tetragonal AlInN4Y2 (P-4m2, #115), uniaxially strained by +1% along [100]
functional: SevenNet-l3i5+D3(BJ) (machine-learned potential)
mean atomic volume: 15 Å3/atom

Hf4TiC5 (Immm), +1.6% biaxial strain in the (100) plane
functional: DFT-PBEsol
mean atomic volume: 12 Å3/atom

orthorhombic HgSeTeZn (Pmm2, #25)
functional: DFT (r2SCAN)
mean atomic volume: 29 Å3/atom

monoclinic Al4Ni3 (C2/m, #12)
functional: SevenNet-l3i5 (machine-learned potential)
mean atomic volume: 14 Å3/atom

monoclinic B6N5P (Cm, #8), -2.4% isotropic strain within the (001) plane
functional: DFT-PBE
mean atomic volume: 7 Å3/atom

WC-type tungsten mononitride, uniaxially strained by +1.5% along [11-20]
functional: MACE-MPA-0 (machine-learned potential)
mean atomic volume: 10 Å3/atom
observed: unstrained WN (P-6m2): volume = 10.23 Å³/atom (diffraction)

orthorhombic Al3B8Mg (Pmmm, #47)
functional: DFT-PBE
mean atomic volume: 9 Å3/atom

α-zirconium monosilicide (Pnma, #62), +1.5% isotropic strain within the (010) plane
functional: PET-OMAD-S (machine-learned potential)
mean atomic volume: 18 Å3/atom
observed: unstrained ZrSi (Pnma): volume = 17.41 Å³/atom (diffraction)